Computed values

In experiments on unstrained V2O5 (orthorhombic layered (Pmmn)), the optical gap is 2.3 eV (single crystal, 300 K, transmission EELS). We ran GW (G0W0 from HSE06) on high-pressure delta-vanadium pentoxide (+1.5% [001]/[010] shear strain) and found that its theoretical band gap is 2.8 eV.